DFT results

Compound & Symmetry & Theory & Largest spin moment on one atom [μB] & expt. \\
\hline
manganese bismuth telluride (MnBi2Te4) & R-3m, #166 & optB88-vdW & 4.281 & ordered moment 4.04 μB (for Mn, 10 K, neutron powder diffraction) \\